Calculated properties

CdMgSe2 (No. 156)
functional: PBEsol
hole mass (harmonic mean over directions): 0.344 m_e

hexagonal diamond Sn
functional: PBEsol
lowest optical phonon at the zone centre (negative if imaginary): 26.12 cm⁻¹

TiTa (No. 221)
functional: r2SCAN
remark: doubtful: it includes the strain energy of another functional's geometry
energy relative to the P-6m2 structure: -22.27 meV/atom

MoReSe4 (No. 187)
functional: vdW-DF-C09
density of states within about 0.2 eV of the Fermi level: 0.628 states/eV per atom
largest spin moment on one atom: 0.000 μB

BN (No. 187), uniaxially strained by +1% along [11-20]
functional: rev-vdW-DF2
volume: 8.9 Å³ per atom
measured: unstrained BN (F-43m): volume = 5.91 Å³/atom (diffraction)

CdPbZr2S6 (Pmm2)
functional: PBEsol
remark: doubtful
hole mass (harmonic mean over directions): 0.756 m_e

Cr6PSb5 (No. 155)
functional: PBEsol
volume: 18.1 Å³ per atom

BaCaHf2O6 (No. 6)
functional: MACE-MPA-0 (machine-learned potential)
remark: doubtful; without LO-TO splitting
highest zone-center phonon: 767 cm⁻¹

Sn5S3Te2 (No. 139)
functional: PET-OMat-S (machine-learned potential)
formation energy: -0.33 eV per atom

Ba2AlTaO6 (No. 123), constrained to the Sr2AlTaO6 lattice
functional: PBEsol
calculated smallest direct gap: 1.175 eV

MgZnGe2O6 (No. 146), uniaxially strained by -2.4% along [11-20]
functional: rigid-ion Morse (force field)
volume: 9.7 Å³ per atom

NbP (No. 109), (100) plane strained biaxially by +1.5%, remaining dimensions unchanged
functional: PBEsol
energy relative to the unstrained cell: 8.913 meV/atom
mean in-plane stress, positive in tension: 6.322 GPa

Co3Fe (No. 187)
functional: r2SCAN
remark: doubtful: it includes the strain energy of another functional's geometry
formation energy: 0.05 eV per atom

hexagonal NiS, -1% biaxial strain parallel to (0001)
functional: PBEsol
lowest optical phonon at the zone centre (negative if imaginary): 109.3 cm⁻¹

Ca2NBr (R-3m), +1.5% biaxial strain in the (0001) plane
functional: PBEsol
calculated band gap: 2.34 eV

Ba2SrTi3O9 (Cmmm), -3% biaxial strain in the (001) plane
functional: SevenNet-l3i5 (machine-learned potential)
energy relative to the unstrained cell: 24.22 meV/atom
mean in-plane stress, positive in tension: -10.65 GPa